DFT results

Ni2CoFe2 (R-3m) | EAM (force field) | C44: 47.63 GPa
WGa3Sc3O12 (R3) | PET-OMAD-S (machine-learned potential) | C44: 69.44 GPa | Voigt-Reuss-Hill Poisson ratio ν_VRH: 0.355 | longitudinal wave velocity of the polycrystalline aggregate: 5.932 km/s | polycrystalline shear wave velocity: 2.815 km/s | θD^el: 426.9 K
fluorite-type PtGa2 (Fm-3m) | PBEsol | C44: 28.62 GPa
Ag (Fm-3m) | LAK | C44: 40.03 GPa; vs measured: C44 45.5 GPa (single crystal, 298 K)
Au (I4/mmm) | PBEsol | C44: 45.01 GPa
BiCd4YO4 (P4/mmm) | r2SCAN | C44: 30.84 GPa | Voigt-Reuss-Hill Poisson ratio ν_VRH: 0.346 | longitudinal wave velocity of the polycrystalline aggregate: 4.033 km/s | polycrystalline shear wave velocity: 1.957 km/s | θD^el: 248.2 K
Li2MgMnPd4 (R-3m) | PET-OMat-S (machine-learned potential) | C44: 29.89 GPa | Voigt-Reuss-Hill Poisson ratio ν_VRH: 0.334 | longitudinal wave velocity of the polycrystalline aggregate: 4.327 km/s | polycrystalline shear wave velocity: 2.162 km/s | θD^el: 295.7 K
MoNbHf2N4 (P3m1) | PET-OMat-S (machine-learned potential) | C44: 146.3 GPa | Voigt-Reuss-Hill Poisson ratio ν_VRH: 0.275 | longitudinal wave velocity of the polycrystalline aggregate: 6.430 km/s | polycrystalline shear wave velocity: 3.583 km/s | θD^el: 528.0 K
Ca4BaSi3 (P4/mmm) | SevenNet-l3i5 (machine-learned potential) | C44: 19.05 GPa | Voigt-Reuss-Hill Poisson ratio ν_VRH: 0.285 | longitudinal wave velocity of the polycrystalline aggregate: 4.895 km/s | polycrystalline shear wave velocity: 2.686 km/s | θD^el: 286.4 K
Mn3PtAu2Sb3 (P3m1) | PET-OMat-S (machine-learned potential) | C44: 15.31 GPa
Zn5CdS4Se2 (P3m1) | Stillinger-Weber (force field) | C44: 30.86 GPa | Voigt-Reuss-Hill Poisson ratio ν_VRH: 0.317 | longitudinal wave velocity of the polycrystalline aggregate: 5.198 km/s | polycrystalline shear wave velocity: 2.693 km/s | θD^el: 322.2 K
ordered InAs0.5Sb0.5 (P3m1) | PET-OMat-S+D3(BJ) (machine-learned potential) | C44: 15.15 GPa | Voigt-Reuss-Hill Poisson ratio ν_VRH: 0.325 | empirically estimated Vickers hardness: 2.709 GPa | longitudinal wave velocity of the polycrystalline aggregate: 3.525 km/s | polycrystalline shear wave velocity: 1.795 km/s | θD^el: 189.1 K
Zn2HfGe (P4/mmm) | PET-OMat-S (machine-learned potential) | C44: 44.76 GPa | Voigt-Reuss-Hill Poisson ratio ν_VRH: 0.296 | longitudinal wave velocity of the polycrystalline aggregate: 3.992 km/s | polycrystalline shear wave velocity: 2.150 km/s | θD^el: 280.3 K
Zn6MgO7 (R3m) | SevenNet-0+D3(BJ) (machine-learned potential) | C44: 31.21 GPa
SnGeS2 (R-3m) | PBEsol | C44: 62.12 GPa | Voigt-Reuss-Hill Poisson ratio ν_VRH: 0.242 | longitudinal wave velocity of the polycrystalline aggregate: 4.925 km/s | polycrystalline shear wave velocity: 2.874 km/s | θD^el: 342.5 K
hexagonal diamond Sn | GFN1-xTB (tight binding) | C44: 17.67 GPa | Voigt-Reuss-Hill Poisson ratio ν_VRH: 0.338 | empirically estimated Vickers hardness: 3.165 GPa | longitudinal wave velocity of the polycrystalline aggregate: 3.876 km/s | polycrystalline shear wave velocity: 1.916 km/s | θD^el: 196.7 K; vs measured: Sn (I41/amd): Poisson's ratio 0.36, Vickers hardness 5 kgf/mm² (typical value), longitudinal speed of sound 3.32 km/s (298 K), transverse speed of sound 1.67 km/s (293 K, isotropic solid); Sn (white, I41/amd): Debye temperature 199 K (calorimetric)
Pd4Ba2PSb3 (P4mm) | PET-OMat-S (machine-learned potential) | C44: 23.51 GPa
Ga2O3 (R-3) | SevenNet-0 (machine-learned potential) | C44: 49.71 GPa | Voigt-Reuss-Hill Poisson ratio ν_VRH: 0.305 | longitudinal wave velocity of the polycrystalline aggregate: 6.536 km/s | polycrystalline shear wave velocity: 3.459 km/s | θD^el: 524.9 K; vs measured: Ga2O3 (C2/m): Debye temperature 738 K; Ga2O3 (β, C2/m): Poisson's ratio 0.295 (Voigt average from measured single-crystal stiffnesses)
SC16 AlAs | PBEsol | C44: 44.55 GPa | Voigt-Reuss-Hill Poisson ratio ν_VRH: 0.251 | empirically estimated Vickers hardness: 6.459 GPa | longitudinal wave velocity of the polycrystalline aggregate: 5.647 km/s | polycrystalline shear wave velocity: 3.254 km/s | θD^el: 390.3 K; vs measured: AlAs (F-43m): longitudinal speed of sound 5.7 km/s (approximate, derived from GaAs/AlAs superlattice line frequencies with elastic model, along growth axis, Raman folded acoustic phonons); AlAs (sphalerite, F-43m): Debye temperature 417 K; AlAs (zincblende, F-43m): Poisson's ratio 0.3, hardness 505 kgf/mm²
PdFe (R-3m) | PET-OMat-S (machine-learned potential) | C44: 60.84 GPa | Voigt-Reuss-Hill Poisson ratio ν_VRH: 0.326 | longitudinal wave velocity of the polycrystalline aggregate: 4.997 km/s | polycrystalline shear wave velocity: 2.537 km/s | θD^el: 352.3 K
Ta3WMo3 (R3m) | EAM (force field) | C44: 93.86 GPa | Voigt-Reuss-Hill Poisson ratio ν_VRH: 0.314 | longitudinal wave velocity of the polycrystalline aggregate: 5.021 km/s | polycrystalline shear wave velocity: 2.615 km/s | θD^el: 341.4 K
Pb3BiRb2 (R-3m) | SevenNet-l3i5 (machine-learned potential) | C44: 5.72 GPa | Voigt-Reuss-Hill Poisson ratio ν_VRH: 0.375 | longitudinal wave velocity of the polycrystalline aggregate: 2.158 km/s | polycrystalline shear wave velocity: 0.965 km/s | θD^el: 96.21 K
ordered Ta0.5Nb0.5P (P-3m1) | SevenNet-0 (machine-learned potential) | C44: 65.24 GPa
Ni3Pt3CoMn (P-4m2) | SevenNet-l3i5 (machine-learned potential) | C44: 118.2 GPa